[EAM (force field)] tetragonal FePdCu₂ (P4mm), +2% uniaxial strain parallel to [100] (remark: without LO-TO splitting): highest phonon wavenumber at q = 0 (without LO–TO splitting) = 259 cm-1
[MACE-MPA-0 (machine-learned potential)] tetragonal Nb₂CoAl₈ (P4/mmm): bulk modulus = 137 GPa
[DFT-PBEsol] rhombohedral SrBi₂ZrO₆ (R3): static εr = 37.6
[r²SCAN+D4] orthorhombic Cs₄H₃Br (Pmmm) (remark: doubtful): electron effective mass = 0.64 m₀
[EAM (force field)] rhombohedral Ta₂CoAl₃ (R3̄m), -0.5% uniaxial strain parallel to [112̄0] (remark: doubtful: it relaxed to a cell whose proportions differ from the given one's by over 8%; without LO-TO splitting): highest phonon wavenumber at q = 0 (without LO–TO splitting) = 454 cm-1
[DFT-HSE06] hexagonal CuTaSn (P6₃/mmc): calculated electronic band gap = 0.00 eV
[DFT-PBEsol] cubic NbCoCuAl (F4̄3m): cell volume per atom = 13.1 Å³ per atom
[DFT-PBEsol] rhombohedral RbMgN₃O₆ (R3), using the CsMgN₃O₆ cell parameters: min. optical phonon freq. at Γ (imag. as negative) = 62.64 cm-1, average high-frequency dielectric constant = 2.726, polarization-averaged long-wavelength refractive index = 1.651, optical birefringence (extraordinary minus ordinary) = -0.024
[DFT (LDA)] wurtzite CdO (remark: without LO-TO splitting): highest phonon wavenumber at q = 0 (without LO–TO splitting) = 446 cm-1 [observed: CdO (rocksalt, Fm-3m): highest zone-centre phonon = 262 cm⁻¹ (infrared measurements)]
[MACE-MPA-0 (machine-learned potential)] Nb2Ga3Pd3 (C222) (remark: doubtful: it relaxed to a cell whose proportions differ from the given one's by over 8%): E_f = -0.34 eV atom⁻¹
[r²SCAN+rVV10] trigonal HfNbSe₂Te₂ (P3̄m1) (remark: doubtful: it includes the strain energy of another functional's geometry): E_f = -0.89 eV atom⁻¹
[DFT-PBEsol] hexagonal Pd₂Cu₃In₃ (P6̄2m): bulk modulus = 121 GPa
[DFT-r2SCAN] tetragonal SrRh₂Sn₂ (I4/mmm): c-axis resistivity scaling figure of merit (ρ0λ) = 18.00 10⁻¹⁶ Ω m²
[GW (G0W0 from PBEsol)] 2H-WS2 (P63/mmc): calculated electronic band gap = 1.44 eV [observed: band gap = 1.35 eV (2H, single crystal, 300 K, indirect, optical absorption)]
[DFT-r2SCAN] Ir5RhSi4 (C2/m), +2.4% biaxial strain in the (001) plane: electronic DOS in a window of about ±0.2 eV centered on the Fermi energy = 0.221 states/eV per atom, strain energy Es = 25.36 meV atom⁻¹, mean in-plane stress σ∥ (positive = tensile) = 11.54 GPa
[DFT-HSE06] tetragonal Tl₂SrSnTe₄ (I4̄2m): calculated minimum vertical band gap = 1.224 eV